Calculated properties

With PBEsol, we obtain for MnFeZn<sub>4</sub> (Immm, #71) a cell volume per atom of 12.9 A^3/atom.

With HSE06+D3(BJ), we obtain for ZrTi<sub>2</sub>Se<sub>6</sub> (P-31m, #162) (remark: doubtful: it includes the strain energy of another functional's geometry) a formation enthalpy of -1.34 eV/atom.

Calculations on MnAl<sub>2</sub>Ge (Cmcm, #63) (↑↓↑↓ spin stacking of (001) planes) with MS1 yield a cell volume per atom of 14.7 A^3/atom.

Calculations on Rb<sub>2</sub>TeO<sub>2</sub>F<sub>4</sub> (I4/m, #87) with PBEsol (remark: doubtful: two programs disagree under PBEsol) yield an extinction coefficient κ (λ = 193 nm) of 0.157.

Calculations on Sn<sub>2</sub>Sb<sub>2</sub>O<sub>7</sub> (C2/m, #12) with SevenNet-0 (machine-learned potential) yield a lowest Γ-point phonon frequency excluding acoustic modes (imaginary reported as negative) of 49.82 cm⁻¹.

With PBEsol, we obtain for Ag4NiPtSe4 (Cm) a formation enthalpy of -0.11 eV/atom.

Calculations on Y<sub>6</sub>Al<sub>2</sub>O (Fm-3m, #225) with MACE-MPA-0 (machine-learned potential) yield an isotropic aggregate V<sub>P</sub> of 4.883 km/s, a transverse sound velocity v<sub>t</sub> of the polycrystalline aggregate of 2.785 km/s and a θ<sub>D</sub> from elastic constants of 316.2 K.

Calculations on SmIr3B (Pm-3m) (+1.5% biaxial strain in the (001) plane) with r2SCAN yield a cell volume per atom of 15.5 A^3/atom.

With SevenNet-l3i5 (machine-learned potential), we obtain for ScAgLi<sub>2</sub> (Fm-3m, #225) (at the lattice parameters of ScAgZn<sub>2</sub>) a compression modulus of 48 GPa.

With SCAN, we obtain for Sb2SSe2 (P-3m1) a calculated electronic band gap of 0.18 eV. In the lab, Sb2SSe2 (alloy, Pnma) shows a band gap of 1.25 eV (nanostructure, optical absorption).

Calculations on M'-type gadolinium tantalate with SCAN+rVV10 yield a maximum spin magnetic moment on a single atom of 6.830 μ_B.

Calculations on C<sub>10</sub>H<sub>7</sub>F<sub>2</sub>N<sub>3</sub>O (P-1, #2) (P = 1 GPa) with PBEsol+D3 yield a harmonic average of the effective mass of holes over crystal directions of 2.352 m0.

With r2SCAN, we obtain for Cd<sub>5</sub>Hg<sub>3</sub>S<sub>7</sub>Te (Cm, #8) a formation enthalpy of -0.53 eV/atom.

With MS0, we obtain for In₃TeSeS₂ (P-1) (P-1 configuration, 80% heteroatomic pairs) (remark: doubtful: it includes the strain energy of another functional's geometry) a formation enthalpy of -0.43 eV/atom.

Calculations on Nb5Si3 (I4/mcm) (at 8 GPa) with PBEsol yield a density of states within about 0.4 eV of the Fermi energy of 0.415 states/eV per atom.

With r2SCAN, we obtain for Bi<sub>3</sub>SbO<sub>2</sub>S<sub>4</sub> (Cm, #8) (P = 1.5 GPa) a distance from O to its farthest first-shell neighbor of 2.224 Å and a ΔV/V<sub>0</sub> of -5.612 %.

With PET-MAD-S 1.6 (machine-learned potential), we obtain for Pd<sub>8</sub>SbP<sub>2</sub> (C2/m, #12) a lowest Γ-point phonon frequency excluding acoustic modes (imaginary reported as negative) of 42.98 cm⁻¹.

Calculations on In<sub>3</sub>As<sub>2</sub>Sb (Immm, #71) ((001)-plane biaxial strain: +3%) with r2SCAN yield a density of states within about 0.2 eV of the Fermi energy of 0.564 states/eV per atom, a total energy per atom referenced to zero strain of 12.60 meV/atom and a direction-averaged in-plane stress σ<sub>ip</sub> (positive for tension) of 2.585 GPa.

With SevenNet-l3i5 (machine-learned potential), we obtain for K2NaLaF6 (I4/m) (-1.5% biaxial strain in the (001) plane) a total energy per atom referenced to zero strain of 1.329 meV/atom and a direction-averaged in-plane stress σ<sub>ip</sub> (positive for tension) of -0.781 GPa.

With MACE-MPA-0 (machine-learned potential), we obtain for Ru<sub>3</sub>Ge (Fm-3m, #225) a formation enthalpy of 0.19 eV/atom.

With PBEsol, we obtain for ZnNi<sub>5</sub> (Cmmm, #65) an a of 3.503 Å, a unit cell dimension b of 10.49 Å, a lattice constant c of 3.495 Å, a D<sub>calc</sub> of 9.282 g/cc, an average nearest-neighbor distance ⟨d<sub>NN</sub>⟩ of 2.447 Å and a shortest Ni nearest-neighbour distance of 2.431 Å.

Calculations on CsZnP (P-6m2, #187) with vdW-DF2 yield a cell volume per atom of 30.6 A^3/atom.

Calculations on Li3PSe4 (Pmn21) (-2.4% biaxial strain in the (010) plane) with LDA yield a calculated lowest direct band-gap energy E<sub>dir</sub> of 1.805 eV.

With PBEsol, we obtain for IrPt<sub>2</sub>PdSi<sub>4</sub> (Pm, #6) (uniaxially strained by -0.8% along [001]) a density of states within about 0.2 eV of the Fermi energy of 0.234 states/eV per atom, a total energy per atom referenced to zero strain of 0.633 meV/atom and a σ<sub>uniaxial</sub> (tensile > 0) of -1.699 GPa.